First-principles data

Within r2SCAN, LaIr2Al2 in I4/mmm (on the lattice of LaIr2Ga2) is found to have a mean NN distance of 2.622 Å and an avg. NN distance at the Al site (5 neighbors) of 2.508 Å.

Within PBEsol+D3(BJ)-ATM, BeCdO2 in P-4m2, tetragonal (remark: doubtful) is found to have an average high-frequency dielectric constant of 5.176 and a static refractive index n(0) averaged over directions of 2.275.

LuScTe2BrCl in Pmm2, orthorhombic (biaxially strained by +3% in the (001) plane, cell otherwise fixed) was studied in rVV10 (remark: without LO-TO splitting), where its maximum zone-center phonon frequency (no LO-TO splitting) equals 245 cm-1.

Within r2SCAN+rVV10, TaPt5 in C2/m, monoclinic is found to have a ΔE_f of -0.57 eV per atom.

hexagonal LiO in P63/mmc (+0.8% biaxial strain in the (10-10) plane) was studied in HSE06, where its theoretical direct gap E_g,dir equals 4.168 eV. As measured, unstrained LiO (P63/mmc) has an optical gap of 3.0 eV (powder, 295 K, UV/Vis diffuse reflectance).

Within PBEsol, Pb3Ge4 in R-3m is found to have a volume of 30.4 A^3/atom.

In3AlP2As2 in Amm2, orthorhombic (+1.5% axial strain along [001] at fixed cross-section) was studied in r2SCAN, where its strain energy equals 1.742 meV/atom and its σ (uniaxial, tension positive) equals 1.444 GPa.

Sr2PtH4 in I4/mmm, tetragonal was studied in optB88-vdW, where its θ_D from elastic constants equals 276.5 K.

Within r2SCAN, Ge3Se4O2 in P1, triclinic (biaxially strained by -2.4% in the (010) plane) is found to have a distance from germanium to the furthest atom in its first coordination sphere of 1.788 Å and a lattice strain perpendicular to the (010) planes of 1.939 %.

Within PBEsol+SOC, CoFeB2 in Amm2 is found to have a net magnetic moment μ of 0.21 μB per atom.

BaNa2Y in P4/mmm, tetragonal (constrained to the BaCa2Y lattice) was studied in PBEsol (remark: without LO-TO splitting), where its maximum zone-center phonon frequency (no LO-TO splitting) equals 146 cm-1.

Sc5RuAl4 in P4/mmm, tetragonal was studied in r2SCAN, where its ΔE_f equals -0.56 eV per atom.

Within PBEsol, BaO in P63/mmc (started as wurtzite) is found to have an energy relative to the rock-salt phase of 28.18 meV/atom.

Within HSE06+D3(BJ), ordered PtS0.5Se1.5 in Cm, monoclinic (external pressure of 6 GPa) is found to have a mean density of states in a window of roughly ±0.2 eV centred on E_F of 0.093 states/eV per atom.

TiWCu in P4/nmm, tetragonal (biaxially strained by +2.4% in the (110) plane) was studied in r2SCAN, where its lattice parameter along the a axis equals 3.156 Å, its length of lattice vector c equals 9.044 Å, its ρ equals 10.89 g/cc, its mean NN distance equals 2.614 Å, its minimum distance from Ti to its nearest neighbors equals 2.624 Å and its distance from titanium to the furthest atom in its first coordination sphere equals 2.810 Å.

half-Heusler ZrPtPb was studied in r2SCAN, where its volume equals 22.5 A^3/atom.